Q: What does DFT (r2SCAN) give for tetragonal InAuMg2S4 (I-42m)?
A: The calculated Eg is 1.6 eV.

Q: What does mTASK give for rhombohedral ordered LiLuPdSi0.5Ge0.5 (R3m)?
A: The CBM effective mass is 0.36 m0.

Q: What does DFT (r2SCAN) give for tetragonal ordered Zn0.6Hg0.4S0.8Se0.2 (I-4m2)?
A: The reciprocal of the direction-averaged inverse hole effective mass is 0.280 m0.

Q: What does hybrid DFT (HSE06) give for TaVSi2As2 (P4mm) (+3.6% biaxial strain in the (110) plane)?
A: The D(E) averaged from about 0.2 eV below to about 0.2 eV above EF is 0.177 states/eV per atom, the elastic strain energy is 46.48 meV per atom and the mean in-plane stress σ∥ (positive = tensile) is 12.58 GPa.

Q: What does PET-OMat-S (machine-learned potential) give for tetragonal Zn3FeY4 (P4/mmm)?
A: The heat of formation is -0.2 eV atom⁻¹.

Task: estimate the hybrid DFT (HSE06) result for cubic Pb2TiSrO6 (F-43m).
Answer: calculated direct band gap 3.419 eV

Q: What does r2SCAN+rVV10 give for trigonal W2VSe4Te2 (P3m1) (cell parameters taken from TaW2Se4Te2)?
A: The average nearest-neighbour interatomic distance is 2.585 Å and the mean bond length between the V site and its 6 nearest neighbours is 2.658 Å.

Q: What does HSE06+D3(BJ) give for monoclinic C10H6B2F4N4 (C2/m) (at a pressure of 4 GPa)?
A: The V/N is 9 Å³ per atom.
Experimentally, C10H6B2F4N4 (C2/m) at ambient pressure has a volume of 11.02 Å³/atom (295 K, diffraction).

Task: estimate the hybrid DFT (HSE06) result for orthorhombic Ag5Pd4 (Immm) (biaxially strained by +3% in the (100) plane).
Answer: calculated Eg 0.0 eV

Q: What does hybrid DFT (HSE06) give for AsTe (Fm-3m) (+1.2% shear strain between [001] and [110])?
A: The D(E) averaged from about 0.2 eV below to about 0.2 eV above EF is 0.469 states/eV per atom and the average Fermi velocity is 16.47 10⁵ m/s.

Task: estimate the sX-LDA result for Cr2AlInSe6 (Cm) (spins ferromagnetic).
Answer: magnetic moment per atom 0.6 Bohr magnetons per atom

Q: What does mBJ give for monoclinic Al5InSb6 (Pm) (biaxially strained by +1% in the (001) plane)?
A: The reciprocal of the direction-averaged inverse hole effective mass is 0.227 m0.